Simulation summary

## HfZrN2 in #129, neutral Hf on the Zr site, supercell of 32 atoms
DFT-PBE results
DOS within ~0.4 eV of EF: 0.304 states/eV per atom

## germanium(110) surface, 6.0 Å layer with hydrogen surface passivation
SCAN results
calculated minimum direct energy gap: 1.721 eV

## HfBiZn in P4/mmm, (110) surface, 4.6 Å film
DFT-PBE results
calculated band-gap energy: 0.00 eV

## β-indium(II) selenide
r²SCAN+D3(BJ) results
unit-cell parameter a: 4.021 Å
c lattice constant: 16.95 Å
density ρ: 5.422 g/cc
nearest-neighbor distance averaged over all atoms: 2.643 Å
average spacing between neighboring layers: 8.477 Å
observed: a = 4, c = 16.62 Å (powder, X-ray diffraction), density 5.55 g/cm³ (hexagonal)

## CoFe in Cmmm, (010) surface, 16.0 Å film
RPBE results
DOS within ~0.2 eV of EF: 0.830 states/eV per atom
electron spin polarization in an energy window around EF: -63.58 %
max. atomic spin moment ms: 2.871 μB

## CdI2-type hafnium(IV) selenide, Lu-on-Hf substitution, 1/9 substitution
PBE+D3(BJ) results
energy of substitution: -0.11 eV

## Hg4SeTe3 in #25
Stillinger-Weber (force field) results
bulk modulus K: 44 GPa

## MgCd2Zn3O6 in #5
DFT-PBE results
unit-cell parameter a: 10.67 Å
unit-cell parameter b: 4.787 Å
c lattice constant: 6.759 Å
density ρ: 5.482 g/cc
nearest-neighbor distance averaged over all atoms: 2.032 Å
interaxial angle β in the conventional cell: 108.2 degrees

## BSbO4(110) surface in #141, film thickness 6.7 Å
r²SCAN+D3(BJ)-ATM results
calculated band-gap energy: 2.10 eV

## BaSrO2(110) surface in #123, film thickness 10.9 Å
DFT-PBE results
surface energy: 0.33 J/m^2

## GeSc2Se2Te2 in #44
PET-MAD-S 1.6 (machine-learned potential) results
formation energy: -1.13 eV/atom

## Ru2Cl3Br3 in Amm2, S substituting for Br (site 1 of 2), 16.7% S
DFT (LDA) results
remark: doubtful: the average over energy may be far from the value at the Fermi level itself, and can even change the other way
DOS within ~0.4 eV of EF: 0.681 states/eV per atom